Experiment gives As (R-3m) a volume of 21.30 Å³/atom (4 K, diffraction). We ran DFT (PBEsol) on simple cubic As and found that its mean atomic volume is 19.5 Å³ per atom.

Experiment gives InAs (F-43m) at ambient pressure a volume of 27.79 Å³/atom (diffraction). We ran DFT (r2SCAN) on rock-salt InAs (at 4 GPa) and found that its mean atomic volume is 21.9 Å³ per atom.

When Cu4Ge2TeSSe4 in Cm is calculated with DFT (r2SCAN), the mean atomic volume is 21.8 Å³ per atom.

When TiPdSi in P6<sub>3</sub>mc is calculated with MACE-MPA-0 (machine-learned potential) (remark: doubtful: it relaxed to a cell whose proportions differ from the given one's by over 8%), the mean atomic volume is 14.9 Å³ per atom.

When pyrochlore Bi<sub>2</sub>Sn<sub>2</sub>O<sub>7</sub> in Fd-3m is calculated with DFT (PBEsol), the mean atomic volume is 13.6 Å³ per atom.

We ran OFR2 on TiNi<sub>2</sub>Si<sub>6</sub> in P-3m1 and found that its mean atomic volume is 14.0 Å³ per atom.

When Ge<sub>4</sub>S<sub>2</sub>SeTe in R3m is calculated with DFT (PBEsol) (remark: doubtful: it relaxed to a cell whose proportions differ from the given one's by over 8%), the mean atomic volume is 21.5 Å³ per atom.

We ran BEEF-vdW on Ga<sub>2</sub>TeSe in P3m1 and found that its mean atomic volume is 30.6 Å³ per atom.

We ran DFT (PBEsol) on IrMn7 in Fm-3m (+0.5% uniaxial strain along [001]) and found that its mean atomic volume is 10.9 Å³ per atom.

When Nb<sub>2</sub>Ti<sub>3</sub>V<sub>4</sub> in P-3m1 (+2% biaxial strain in the (0001) plane) is calculated with hybrid DFT (HSE06), the mean atomic volume is 16.0 Å³ per atom.

Experimentally, TaC (Fm-3m) has a volume of 11.04 Å³/atom (diffraction). When TaC in P6<sub>3</sub>/mmc (started as wurtzite) is calculated with DFT (PBEsol), the mean atomic volume is 12.9 Å³ per atom.

Experiment gives unstrained C (Fd-3m) a volume of 5.67 Å³/atom (313 K, diffraction). We ran MEAM (force field) on C in C2/m (+1% uniaxial strain along [100]) (remark: doubtful: it relaxed to a cell whose proportions differ from the given one's by over 8%) and found that its mean atomic volume is 6.0 Å³ per atom.

We ran DFT (PBEsol) on NiGe<sub>3</sub>S<sub>2</sub>Te<sub>2</sub> in R-3m and found that its mean atomic volume is 19.8 Å³ per atom.

We ran DFT (r2SCAN) on RaPbCl6 in R-3 and found that its mean atomic volume is 28.1 Å³ per atom.

When Ni<sub>2</sub>BrCl<sub>3</sub> in P1 (P1 order with 50% unlike pairs) is calculated with rVV10 (remark: doubtful: it relaxed to a cell whose proportions differ from the given one's by over 8%), the mean atomic volume is 21.6 Å³ per atom.

When CrPd<sub>5</sub>P in P4/mmm is calculated with DFT (LDA), the mean atomic volume is 14.1 Å³ per atom.

We ran DFT (PBEsol) on W<sub>6</sub>PtRh in P4/mmm (+2% uniaxial strain along [001]) and found that its mean atomic volume is 15.4 Å³ per atom.

We ran DFT (PBEsol) on Ti<sub>3</sub>Ru<sub>2</sub>NiGa<sub>2</sub>Al in Amm2 and found that its mean atomic volume is 14.3 Å³ per atom.

When Pd<sub>4</sub>Cu<sub>3</sub>Ge in I4/mmm (+1.2% biaxial strain in the (001) plane) is calculated with MACE-MPA-0 (machine-learned potential), the mean atomic volume is 14.0 Å³ per atom.

Experiment gives Ca3VN3 (Cmcm) a volume of 16.04 Å³/atom (diffraction). We ran PET-OMat-S (machine-learned potential) on Ca<sub>3</sub>VN<sub>3</sub> in Cmcm and found that its mean atomic volume is 16.1 Å³ per atom.

When Sc<sub>3</sub>CoCd in P6<sub>3</sub>/mmc is calculated with DFT (r2SCAN), the mean atomic volume is 21.0 Å³ per atom.

Experiment gives C28H16N2 (C2/c) at ambient pressure a volume of 10.38 Å³/atom (190 K, diffraction). When C<sub>28</sub>H<sub>16</sub>N<sub>2</sub> in C2/c (at 1.5 GPa) is calculated with HSE06+D3(BJ), the mean atomic volume is 9.1 Å³ per atom.

When CsNaBi2Ti4O12 in Amm2 (-1% biaxial strain in the (001) plane) is calculated with hybrid DFT (HSE06), the mean atomic volume is 14.0 Å³ per atom.

When Ca<sub>3</sub>ZnO in Pm-3m (-2% biaxial strain in the (110) plane) is calculated with BEEF-vdW, the mean atomic volume is 22.5 Å³ per atom.